Simulation summary

PBE+D3 run on tetragonal In6AlP7 [No. 119] finished: computed largest Eg near the Fermi energy = 1.207 eV, computed energy separation between the highest filled and lowest empty states = 1.207 eV
r²SCAN+D3(BJ) run on SnPtS2Se2 [Imm2] finished: bulk elastic modulus = 47 GPa
PBEsol run on triclinic HgMgZnSe3 [No. 1] finished: enthalpy of mixing ΔH_mix from the Imm2 end members HgZn2Se3 and HgMg2Se3 = 5.230 meV/atom
PBE run on rhombohedral PbCdSSe [No. 160], In_Pb defect, 1 out of 7 (remark: doubtful: it includes the strain energy of another functional's geometry) finished: ΔE_sub = 0.6 eV
PBEsol run on Ba3ZrSn2O9 [P4/mmm], neutral Zr-on-Ba antisite (site 1 of 2), 30-atom cell finished: mean outward NN displacement Δr around the defect = -0.142 Å, maximum displacement of a host atom from its unrelaxed position = 1.154 Å
PBE run on orthorhombic MoReS2Te2 [No. 44], (110)-oriented surface, 15.1-Å-thick slab finished: computed band gap = 0.0 eV
PBEsol run on α-WO3 [No. 130], Nb_W defect, 1 out of 8 finished: lattice parameter along the a axis = 5.339 Å, cell length c = 7.882 Å, average distance from the dopant site to its 5 nearest neighbors = 1.923 Å, change in cell volume per atom = 3.608 %
WC run on hexagonal Li2AuP [No. 194], Cd_Li defect, 1 out of 16 (remark: doubtful: it includes the strain energy of another functional's geometry) finished: ΔE_sub = 1.9 eV
PET-OMat-S (machine-learned potential) run on tetragonal PtPdSi [No. 119], neutral V_Si defect, 24-atom cell, chemical potentials of the pure elements (remark: doubtful) finished: ΔEf = 1.7 eV
PBEsol run on orthorhombic Ta2CSe [No. 44], (010)-oriented surface, 6.4-Å-thick slab finished: average nearest-neighbor distance = 2.211 Å, extent of the slab's atomic coordinates along the surface normal = 8.118 Å, shortest interatomic distance = 2.056 Å
PBE+D3(BJ) run on trigonal PtSeTe [No. 156], Cl_Te defect, 1 out of 9 finished: lattice parameter along the a axis = 3.906 Å, cell length c = 4.908 Å, average distance from the dopant site to its 3 nearest neighbors = 2.600 Å, change in cell volume per atom = -0.652 %
revPBE+D3(BJ) run on cubic InN, (110)-oriented surface, 8.8-Å-thick slab finished: electron affinity = 4.6 eV; vs lab value: InN (P63mc): electron affinity = 5.8 eV (approximate)
PBE run on trigonal Sn7Ge3Si2 [No. 156] finished: ΔEf = 0.1 eV atom⁻¹
PBE run on hexagonal Ti2InC [No. 194] finished: electronic density of states near the Fermi level (within about 0.2 eV) = 0.317 states/eV per atom
r2SCAN run on trigonal Hf2TiCN2 [No. 156], S_C defect, 1 out of 4 finished: lattice parameter along the a axis = 3.213 Å, cell length c = 7.767 Å, average distance from the dopant site to its 6 nearest neighbors = 2.411 Å, change in cell volume per atom = 3.407 %
optB86b-vdW run on reidite (ZrSiO4) [I41/a] finished: computed minimum direct energy gap = 4.377 eV
LDA run on monoclinic SrCaZr2Nb4O16 [No. 5] finished: electron effective mass = 1.14 m0
PBE run on trigonal Na2TeO3 [No. 147] (remark: doubtful: it includes the strain energy of another functional's geometry) finished: ΔEf = -1.3 eV atom⁻¹; vs lab value: Na2TeO3 (P21/c): formation enthalpy = -1003 kJ/mol
HSE06@PBE run on rhombohedral CaBaS2 [No. 166], (11-20)-oriented surface, 6.3-Å-thick slab finished: VBM depth below vacuum = 4.4 eV
PET-MAD-S 1.6 (machine-learned potential) run on trigonal GaB2Al3N6 [No. 157] finished: longitudinal wave velocity of the polycrystalline aggregate = 10.64 km s⁻¹, transverse acoustic velocity vT in polycrystalline form = 6.157 km s⁻¹, elastic-constant Debye temperature TD = 981.9 K
LDA run on Zr3CN2 [P6322] (remark: doubtful: it includes the strain energy of another functional's geometry) finished: ΔEf = -1.8 eV atom⁻¹
PBE run on zinc-blende GaAs [F-43m], (110) surface, 4.1 Å film finished: average nearest-neighbor distance = 2.428 Å, extent of the slab's atomic coordinates along the surface normal = 2.531 Å, shortest interatomic distance = 2.428 Å
PBE run on Hg2ZnSSe2 [Cm], (010) surface, 4.2 Å film finished: surface formation energy = 0.1 J m⁻²
HSE06@PBE run on orthorhombic MgSn3O4 [No. 38], nanosheet, layer count 1 finished: computed minimum direct energy gap = 3.586 eV
MACE-MPA-0 (machine-learned potential) run on orthorhombic FeNiB2 [No. 31] (remark: doubtful: it relaxed to a cell whose proportions differ from the given one's by over 8%) finished: ΔEf = -0.3 eV atom⁻¹
PBE run on trigonal La3ScIn2 [No. 164], (10-10)-oriented surface, 14.4-Å-thick slab finished: surface formation energy = 0.9 J m⁻²
PBEsol run on rhombohedral NiFe [No. 166] finished: mean atomic volume = 11 Å³/atom; vs lab value: NiFe (P4/mmm): volume = 11.49 Å³/atom (diffraction)
RPBE run on Si finished: computed band gap = 0.7 eV; vs lab value: band gap = 1.14 eV (diamond, 298 K)
rVV10 run on 2H-NbS2 [No. 194], nanosheet, N = 4 layers finished: cleavage energy = 0.5 J m⁻²
PBEsol run on L11 NiCu [R-3m], (10-10) surface, 5.0 Å film (remark: doubtful) finished: magnetic moment per atom = 0.2 μ_B/atom
HSE06 run on tetragonal LaVO4 [I41/amd], (110) surface, 7.9 Å film finished: electron affinity = 3.8 eV
PET-OMat-S (machine-learned potential) run on hexagonal Ca3Ag3AsP2 [No. 190] finished: bulk elastic modulus = 64 GPa